When a 2D slab of Sn₂SSe is calculated with LDA, the a-axis lattice constant is 4.121 Å, the mean nearest-neighbour (NN) spacing is 2.612 Å, the thickness between the outermost atoms is 2.709 Å and the nearest-neighbor distance averaged over S atoms is 2.552 Å.

We ran PET-OMat-S (machine-learned potential) on Al₄AsP₃ (P4̄3m) and found that its bulk elastic modulus is 79 GPa.

When the (111) surface of L12 LaSn3 (Pm-3m) (10.9 Å film) is calculated with SevenNet-l3i5 (machine-learned potential), the specific surface energy is 0.32 J m-2.

We ran LDA on N_S (next to 2 Sc and 2 Zr) in Sc₂ZrAs₂S₂ (Pmmm) (1 in every 8 substituted) (remark: doubtful: it includes the strain energy of another functional's geometry) and found that its ΔE_sub is 1.72 eV.

When a 2D slab of SnGeSeTe (Pm) (1 monolayer) is calculated with LDA (remark: doubtful), the cleavage energy is 0.48 J m-2.

We ran PBE on Bi_Si (site 1 of 2) in GeSi₅N₈ (I4̄) (1 in every 10 substituted) and found that its net spin magnetization integrated over the cell is 0.965 Bohr magnetons and its maximum spin magnetic moment on a single atom is 0.134 Bohr magnetons.

We ran r²SCAN on Ti₂TaVSi₄ (Pmm2) and found that its near-Fermi-level density of states (DOS, window half-width ≈ 0.4 eV) is 0.503 states/eV per atom.

When Va_N× in Be₂YN₂Br (P6̄m2) (24-atom supercell, referenced to the pure elements) is calculated with r²SCAN, the formation energy is 3.27 eV.

We ran HSE06@PBE on rocksalt SrO(001) (film 13.0 angstroms in thickness) and found that its calculated minimum vertical band gap is 3.810 eV. Measurements on bulk SrO (NaCl structure, Fm-3m) find a smallest direct gap of 5.79 eV (2 K, at X).

When Ga substituting for Zn (site 1 of 2) in MgZnO2 (Ama2) (1 in 8) is calculated with LDA (remark: doubtful: it includes the strain energy of another functional's geometry), the ΔE_sub is -0.03 eV.

When the (110) surface of θ-Al2O3 (C2/m) (11.4 Å film) is calculated with HSE06@PBE, the ionization potential is 7.82 eV.

When Ti₂CN(112̄0) (R3̄m) (film 4.5 angstroms in thickness) is calculated with LDA, the near-Fermi-level density of states (DOS, window half-width ≈ 0.2 eV) is 0.435 states/eV per atom.

We ran PBEsol on O_As (next to 2 Al, 2 Ga and 2 Sc) in ScGaAl₂As₄ (I4/mmm) (1 in every 16 substituted) and found that its near-Fermi-level density of states (DOS, window half-width ≈ 0.4 eV) is 0.317 states/eV per atom.

We ran PBE on Va_S× (site 2 of 4) in NbMo₃S₈ (Pmm2) (periodic cell with 24 atoms) and found that its near-Fermi-level density of states (DOS, window half-width ≈ 0.4 eV) is 0.341 states/eV per atom.

When TaNbCr₄ (P6₃mc) is calculated with optB88-vdW (remark: doubtful: it includes the strain energy of another functional's geometry), the enthalpy of formation is -0.04 eV/atom.

We ran PBEsol on BiSb (P2/m) and found that its a-axis lattice constant is 4.574 Å, its unit-cell parameter b is 13.30 Å, its cell parameter along the c axis is 6.417 Å, its density ρ is 8.458 g/cm³, its mean nearest-neighbour (NN) spacing is 2.972 Å and its β (conventional cell) is 93.54 degrees. Measurements on BiSb (R-3m) find a density of 8.392 g/cm³ (284.15 K, specific gravity of Bi-Sb alloy).

We ran PBE on HfWO₄(100) (Pmn2₁) (film 9.1 angstroms in thickness) and found that its near-Fermi-level density of states (DOS, window half-width ≈ 0.2 eV) is 0.258 states/eV per atom.

When a sheet of beta-GaS (P63/mmc) (1 layer) is calculated with LDA, the electron affinity χ is 3.89 eV.

When a 2D slab of Sb₄SeTe₅ (C2/m) (2L) is calculated with PBE+D3, the ionization potential is 4.78 eV.

We ran PBE on CdZnTe₂(112̄0) (R3m) (film 4.5 angstroms in thickness) and found that its specific surface energy is 0.16 J m-2.

We ran PBE on the (110) surface of RhNiAl2 (P4/mmm) (4.2 Å film) and found that its mean nearest-neighbour (NN) spacing is 2.502 Å, its separation of the film's two opposite outermost atomic planes is 2.167 Å and its closest atom–atom distance is 2.481 Å.

When the (010) surface of RuNbO4 (Cmmm) (9.9 Å film) is calculated with SevenNet-l3i5 (machine-learned potential), the specific surface energy is 0.81 J m-2.

We ran MACE-MPA-0 (machine-learned potential) on NiAgCu₄(010) (Cm) (film 7.4 angstroms in thickness) and found that its specific surface energy is 1.32 J m-2.

When BN (P-6m2) is calculated with LDA, the volume per atom is 8.6 Å^3/atom. As measured, BN (F-43m) has a volume of 5.91 Å³/atom (diffraction).